{"formula": "cubic perovskite lead hafnium oxide", "xc": "HSE06", "theoretical VBM–CBM gap [eV]": 3.5, "experiment": "PbHfO3 (perovskite, Pbam): band gap 3.4 eV (optical measurement)"}
{"formula": "WO3", "sg": "Pm-3m", "case": "+0.5% biaxial strain in the (001) plane", "xc": "HSE06@PBE", "theoretical VBM–CBM gap [eV]": 2.2, "experiment": "unstrained WO3 (phase not stated): band gap 2.8 eV (indirect, approximate)"}